Simulation summary

* rock-salt BaTe, 2 GPa: PBE+D4 volume 40.4 Å3/atom; vs experiment: BaTe (Fm-3m) at ambient pressure: volume 42.62 Å³/atom (diffraction)
* Au₂PdIn in P3m1, No. 156: PBEsol (remark: doubtful) electrical resistivity at 300 K 12.0 μΩ-cm
* LiMg₇ in P6̄m2, No. 187: PBE (remark: doubtful) alloy formation energy referenced to the P63/mmc phases of magnesium and lithium -15.48 meV/atom
* B₂PSb in P4̄m2, No. 115, 8 GPa: PET-OMat-S (machine-learned potential) mean phonon thermal conductivity κ_ph at a temperature of 300 K 253.5 W/(m·K), lattice thermal conductivity κ_⊥ (normal to c) at 300 K 282.2 W/(m·K), c-axis component of the lattice thermal conductivity tensor at 300 K 196.1 W/(m·K), isotropic average of the lattice thermal conductivity tensor at 300 K in the absence of isotopic disorder 331.5 W/(m·K)
* InGaN2 in P-4m2: PET-OMat-S (machine-learned potential) E_f -0.19 eV per atom
* Ca₃NSb in Pm3̄m, No. 221, +0.8% uniaxial strain parallel to [001]: PBEsol theoretical density 3.815 g/cm3, average nearest-neighbor distance ⟨d_NN⟩ 2.602 Å, shortest center-to-vertex distance in the Ca coordination polyhedron 2.399 Å, maximum first-shell Ca–neighbour separation r_max 2.421 Å, strain averaged over the two transverse directions -0.130 %
* NbO in Pm-3m, at 6 GPa: MS2 density of states N(E) averaged over approximately E_F ± 0.2 eV 0.341 states/eV per atom
* hieratite (K₂SiF₆), 9 GPa: PBEsol lattice parameter along the a axis 7.499 Å, theoretical density 3.470 g/cm3, average nearest-neighbor distance ⟨d_NN⟩ 1.907 Å, shortest center-to-vertex distance in the K coordination polyhedron 2.657 Å, maximum first-shell K–neighbour separation r_max 2.657 Å, dilatation ΔV/V -19.83 %; vs experiment: K2SiF6 (J1_1 (K2PtCl6 type), Fm-3m) at ambient pressure: a = 8.19 Å (diffraction); K2SiF6 (cubic, Fm-3m) at ambient pressure: density 2.665 g/cm³ (290 K)
* rock-salt BaSe in Fm-3m, -2% uniaxial strain along [111]: PBEsol strain energy 1.860 meV/atom, tension-positive uniaxial stress -0.787 GPa
* Mo2IrCu in Pmm2: PBEsol min. optical phonon freq. at Γ (imag. as negative) 113.1 cm⁻¹
* Ti₂CuGa in P4/mmm, No. 123: PET-OMAD-S (machine-learned potential) Voigt–Reuss–Hill shear modulus 43.12 GPa, polycrystalline Young's modulus (Hill) 115.3 GPa, elastic stiffness c11 141.2 GPa, elastic stiffness c12 100.0 GPa, elastic stiffness c13 106.0 GPa, elastic stiffness c33 162.9 GPa
* RbLaS2 in R-3m: PBEsol volume 29.7 Å3/atom; vs experiment: volume 30.54 Å³/atom (293 K, diffraction)
* Ga₂AlP₂Sb in Cm, No. 8, constrained to the Ga₂AlP₂As lattice: HSE06@PBE computed minimum direct energy gap 1.264 eV
* ZnO in F-43m, -3% uniaxial strain along [111]: PBEsol volume 11.6 Å3/atom; vs experiment: unstrained ZnO (P63mc): volume 11.80 Å³/atom (diffraction)
* B₂AsBi in P4̄m2, No. 115, constrained to the B₂AsSb lattice: rSCAN computed minimum direct energy gap 0.859 eV
* B1 PbSe: PBEsol lattice parameter along the a axis 6.101 Å, theoretical density 8.371 g/cm3, average nearest-neighbor distance ⟨d_NN⟩ 3.050 Å, average distance from Pb to its 6 nearest neighbors 3.050 Å; vs experiment: a = 6.117 Å (cubic), density 8.1 g/cm³ (clausthalite, 288 K)
* CsCl-type ScRu: LDA compression modulus 172 GPa
* Li₄Zn₃CdAs₄ in P4̄3m, No. 215: PBEsol E_f -0.49 eV per atom
* cubic BN: PBEsol Voigt–Reuss–Hill shear modulus 388.2 GPa, polycrystalline Young's modulus (Hill) 872.0 GPa, elastic stiffness c11 792.2 GPa, elastic stiffness c12 182.3 GPa, elastic stiffness c44 456.3 GPa; vs experiment: shear modulus 399 GPa (zincblende, single crystal, Brillouin scattering), Young's modulus 850 GPa (cubic, ceramic, 298 K), C11 820 GPa (cubic, 298 K), C12 190 GPa (cubic, 298 K), C44 480 GPa
* calcite-type ScBO₃: PET-OMAD-S (machine-learned potential) (remark: without LO-TO splitting) top zone-centre optical mode 1206 cm⁻¹
* TiWRuC in P63mc: r²SCAN E_f -0.39 eV per atom
* ZnCu in R3̄m, No. 166: PBEsol density of states N(E) averaged over approximately E_F ± 0.4 eV 0.245 states/eV per atom, highest Γ-point phonon frequency of the simulation cell 212.8 cm⁻¹
* Zn₂SeTe in P4̄m2, No. 115, +2% uniaxial strain parallel to [001]: PBEsol (remark: without LO-TO splitting) top zone-centre optical mode 196 cm⁻¹
* AlB2-type ZrB₂: PBEsol (remark: without LO-TO splitting) top zone-centre optical mode 788 cm⁻¹
* LiBaAs in P6̄m2, No. 187, 0.5 GPa: PBEsol volume 26.1 Å3/atom
* α-quartz-type BeF₂: PBEsol (remark: without LO-TO splitting) top zone-centre optical mode 859 cm⁻¹
* ScAl₂N₃ in P3m1, No. 156: GLLB-SC computed bandgap 5.43 eV
* hexagonal NbB₂, 8 GPa: LDA volume 8.7 Å3/atom
* fcc Cu, biaxial ε_∥ = +1.6%, (001) plane: RPBE (remark: doubtful) strain energy 1.417 meV/atom
* 2H delafossite CuGaO₂: PBEsol lattice parameter along the a axis 2.974 Å, c-axis lattice parameter 11.43 Å, theoretical density 6.271 g/cm3, average nearest-neighbor distance ⟨d_NN⟩ 1.882 Å; vs experiment: CuGaO2 (R-3m): density 6.034 g/cm³ (X-ray)
* BAl2P3 in I-4m2: PBEsol computed minimum direct energy gap 0.894 eV
* TaWSi in P3m1, No. 156: PBEsol theoretical density 13.39 g/cm3, average nearest-neighbor distance ⟨d_NN⟩ 2.555 Å, lattice parameter along the a axis 3.161 Å, c-axis lattice parameter 5.630 Å, average of the 6 shortest interatomic distances from the Si site 2.573 Å